| Crystal | Space group | System | Theory | Volume [Å³ per atom] | experiment |
|---|---|---|---|---|---|
| tetragonal Al4Ni5Mo | P4/mmm | biaxial ε∥ = +1.5%, (001) plane | AM05 | 12.0 | - |
| orthorhombic carbon dioxide | Pbcn | - | r2SCAN+rVV10 | 13.8 | CO2 (Pa-3): volume = 14.82 Å³/atom (150 K, diffraction) |
| orthorhombic Ti4Bi2NaRbO12 | Amm2 | - | GGA-PBEsol | 12.9 | - |
| monoclinic C28H18N2O2 | P2_1/c | at 6 GPa | rVV10 | 7.6 | C28H18N2O2 (P21/c) at ambient pressure: volume = 9.75 Å³/atom (296 K, diffraction) |
| FeH3 | Pm-3m | - | GGA-PBEsol | 4.3 | - |
| monoclinic Co7Nb2 | C2/m | biaxial ε∥ = +1.6%, (100) plane | GGA-PBEsol | 11.7 | - |
| tetragonal In3AuP2Te2 | P-4m2 | - | PBEsol+D3(BJ) | 28.0 | - |
| hexagonal ZrBaAs2 | P6_3/mmc | biaxial ε∥ = +0.5%, (10-10) plane | r²SCAN | 27.0 | - |
| tetragonal AlGaCu2Co2Ti2 | P-4m2 | - | GGA-PBEsol | 12.5 | - |
| orthorhombic Hg3PbS2Se2 | Pmm2 | ordered Aem2 structure | GGA-PBEsol | 29.2 | - |
| tetragonal Cu2CdMgTe4 | I-4m2 | - | GGA-PBEsol | 23.2 | - |
| cubic As4GeS8 | F-43m | - | LDA | 21.4 | - |